First-principles data

| Crystal | Symmetry | System | experiment | Functional | Remark | Maximum zone-center phonon frequency (no LO-TO splitting) [cm⁻¹] |
|---|---|---|---|---|---|---|
| InAlAsSb | #25 | - | - | vdW-DF-cx | without LO-TO splitting | 327 |
| Ge5SiN8 | #166 | - | - | PET-OMAD-S+D3(BJ) (machine-learned potential) | without LO-TO splitting | 869 |
| RbLaS2 | #166 | -0.8% uniaxial strain along [0001] | - | PBEsol | without LO-TO splitting | 239 |
| hafnium ditelluride | #164 | +2% biaxial strain in the (0001) plane | - | r2SCAN+rVV10 | without LO-TO splitting | 174 |
| SnSi3 | P-4m2 | +2% biaxial strain in the (110) plane | - | r2SCAN | without LO-TO splitting | 445 |
| D022 zirconium trialuminide | #139 | - | - | PET-OMAD-S (machine-learned potential) | without LO-TO splitting | 332 |
| SrCu2O2 | #141 | +0.8% biaxial strain in the (001) plane | - | PBE | without LO-TO splitting | 579 |
| wurtzite aluminum antimonide | - | +1.5% biaxial strain in the (0001) plane | unstrained AlSb (F-43m): highest zone-centre phonon 319 cm⁻¹ (infrared reststrahlen reflectivity) | LDA | without LO-TO splitting | 319 |
| MgAg2 | #227 | - | - | r2SCAN | without LO-TO splitting | 255 |
| Sc2PbSnO6 | #148 | - | - | MACE-MPA-0 (machine-learned potential) | without LO-TO splitting | 637 |
| wurtzite aluminum arsenide | #186 | - | AlAs (zinc blende, F-43m): highest zone-centre phonon 363 cm⁻¹ (Raman) | GFN1-xTB (tight binding) | without LO-TO splitting | 343 |
| chalcopyrite copper gallium diselenide | - | -1.6% biaxial strain in the (001) plane | unstrained CuGaSe2 (chalcopyrite, I-42d): highest zone-centre phonon 273 cm⁻¹ (single crystal, E mode, Raman) | LDA | without LO-TO splitting | 260 |
| inverse Heusler Mn2CoAl | - | +1.6% biaxial strain in the (001) plane | - | MACE-MPA-0 (machine-learned potential) | without LO-TO splitting | 271 |
| Bi2As2Se3Te3 | #8 | - | - | PET-OMat-S+D3(BJ) (machine-learned potential) | without LO-TO splitting | 229 |
| LaIn3 | #221 | - | - | r2SCAN | without LO-TO splitting | 143 |
| LiPbBi | #216 | - | - | LDA | without LO-TO splitting | 170 |